Computed values

crystal & space group & lab value & theory & calculated direct band gap [eV] \\
\hline
SnBr$_2$ & Pnma & band gap 3.4 eV (powder, 300 K, diffuse reflectance) & HSE06 & 3.58 \\